Calculated properties

formula  symmetry  system  functional  remark  result
LiGaSi2N4  Pm  -  r²SCAN  -  computed VBM–CBM gap 2.78 eV
Rb2Pb(SeO3)2  R-3m  -  r²SCAN  -  mass per unit volume 5.02 g cm⁻³; decomposition energy ΔEd (compound minus competing phases) -5 meV/atom; cohesive energy 3.78 eV atom⁻¹
Tl-doped SnS (10^18.75 cm⁻³) grown at 400 °C with an anion share of 1  -  -  VASP (PBEsol with hybrid band edges)  an upper limit  log₁₀ of the charge carried by compensating defects in e per cm³ 12
ZnTe, doped with 10^18.2 cm⁻³ As, grown at 720 °C with anion share 0.2  -  -  VASP (PBEsol with hybrid band edges)  in holes, at the solubility limit  log10 of the doping limit in cm⁻³ 18.94
CsRbI  R3m  -  vdW-DF-cx  -  mass per unit volume 2.75 g cm⁻³; decomposition energy ΔEd (compound minus competing phases) 102 meV/atom; total DOS at the Fermi energy 0.39 per eV per atom
inverse perovskite Ba3SiO  -  -  r2SCAN+rVV10  -  computed lowest direct bandgap 0.44 eV
strained InP:Zn with N_Zn = 4×10¹³ cm⁻³ and ε = +0.6%  -  -  VASP (r2SCAN)  the next with an even envelope  energy separation to the next level 27.8 meV
Nb-doped WS2 (10^15.7 cm⁻³) grown at 775 °C with an anion share of 0.6  -  -  VASP (PBEsol with hybrid band edges)  -  common logarithm of the number of holes per cubic centimeter 15.46; dopant chemical potential relative to saturation -1.55 eV
Cs3KH4  I-43m  -  HSE06  -  computed lowest direct bandgap 3.34 eV
CBr2(CH3)(CN)  -  -  r2SCAN-D4  -  E_latt 61.0 kJ mol⁻¹; molar volume V/n 85.7 cm³/mol
Pt/Co/Ru(0001) surface (T = 200 °C)  -  -  RPBE adsorption energies and vibrations in a desorption rate by detailed balance  -  desorption temperature T_des 182 K
Rh7Ga8  R-3m  H interstitial (H(i))  r²SCAN  -  binding energy of a single interstitial H atom -0.51 eV; volume change on inserting one H atom 2.7 Å3; change in total magnetization of the cell upon insertion of one H atom 0.00 μ_B
CsIn(SeO3)2  R-3m  -  r²SCAN  -  EST (hole) 1.05 eV; self-trapped hole level depth 2.41 eV
Cu2Hg3Cl8  R-3m  -  HSE06  -  computed VBM–CBM gap 1.85 eV
Pd8Zn2P  P4/mmm  -  r²SCAN  -  cell volume per atom 14.7 Å³/atom
calcium silicon nitride  P2_12_12_1  -  PBEsol ΔSCF, scaled to measurement  -  estimated energy of the first Ce³⁺ 4f–5d absorption band 2.55 eV
HgAl2S4  Fd-3m  interstitial H  a hydrogen-like model (on r2SCAN's band mass)  -  donor level below the CBM (HSE06) 0.01 eV; deepest defect energy level above the VBM or below the CBM, whichever is closer (DFT-HSE06) 0.01 eV
K2Be3S4  P-4m2  -  r²SCAN  -  net spin moment 0.00 Bohr magnetons per atom
ML InSe structure no. 854622 (additional atoms: 3 O, 1 Se)  -  -  Ours   (PBEsol)  -  energy difference ΔE with respect to the starting configuration -5.73 eV
BaNiSn3  I4mm  (100)-oriented surface, no spin  r2SCAN+rVV10  -  workfunction 3.68 eV
CsLiO  P4/nmm  (001) surface  r2SCAN+rVV10  -  VBM depth below vacuum (semi-local functional) 1.58 eV; electron affinity Eea calculated with a semilocal XC functional -1.58 eV
CsCaBi  P4/nmm  -  HSE06  -  computed VBM–CBM gap 1.65 eV
Mg2NiRh2Sn4  P-3m1  -  r²SCAN  -  heat of formation -0.32 eV atom⁻¹
Pd3Au overlayer on Ru(0001)  -  -  RPBE with the computational hydrogen electrode  -  overpotential for the oxygen reduction reaction 0.444 V; hydrogen evolution reaction (HER) overpotential 0.04 V
rocksalt scandium antimonide  -  -  BEEF-vdW, with faces that a learned potential relaxed and DFT didn't  -  formation energy of a 5 nm nanoparticle from MLIP-relaxed slabs (no DFT relaxation) -0.724 eV atom⁻¹
SrZnH4  I4_1/a  interstitial H (H(i))  r2SCAN, against HSE06's band edges  -  deepest defect level measured from the nearest band edge 1.06 eV; donor ionisation energy (EC − ED) 1.06 eV; interstitial hydrogen acceptor energy EA − EV 2.53 eV
K2Cu10S7  C2  -  PET-MAD, harmonic, on a structure that the potential relaxed and DFT didn't  -  wavenumber of the lowest-lying q = 0 optical phonon computed with an ML potential (negative for an unstable mode) 22 1/cm; highest Γ-point phonon frequency without LO-TO splitting (machine-learning potential) 337 1/cm; lowest cell-doubling zone-boundary phonon frequency (MLIP, imaginary modes shown as negative) -9 1/cm; upper limit of the phonon spectrum predicted by an ML potential 348 1/cm
HfV2Ga4  I4/mmm  (112)-oriented surface  r²SCAN  -  E_surf 1.82 J/m²
MgBi  P4/nmm  -  a learned potential, on a structure that the potential relaxed and DFT didn't  -  MLIP-relaxed volume (no DFT relaxation) 26.76 Å³/atom; MLFF formation energy E_form of the MLFF-optimised structure without DFT re-optimisation -0.139 eV atom⁻¹; ΔE_MLIP vs. competing phases (MLIP-relaxed, not DFT-relaxed) 127 meV/atom
La3Sb  Pm-3m  (111)-oriented surface  PBE  -  E_surf 0.71 J/m²
HfO2: polar orthorhombic HfO2 with 1 C and 3 Si added, and 3 Hf removed, structure 4134d1  -  -  Ours   (PBEsol)  -  energy difference ΔE with respect to the starting configuration -1.12 eV
Na2ThP2  P6_3/mmc  -  r²SCAN  -  heat of formation -0.93 eV atom⁻¹